Computed values

formula, space group, case, functional, mean atomic volume [Å^3/atom], experimental value
gold tribromide (AuBr₃), P1̄, pressure: 3 GPa, r2SCAN+D3(BJ)-ATM, 27, AuBr3 (P21/c) at ambient pressure: volume 30.66 Å³/atom (diffraction)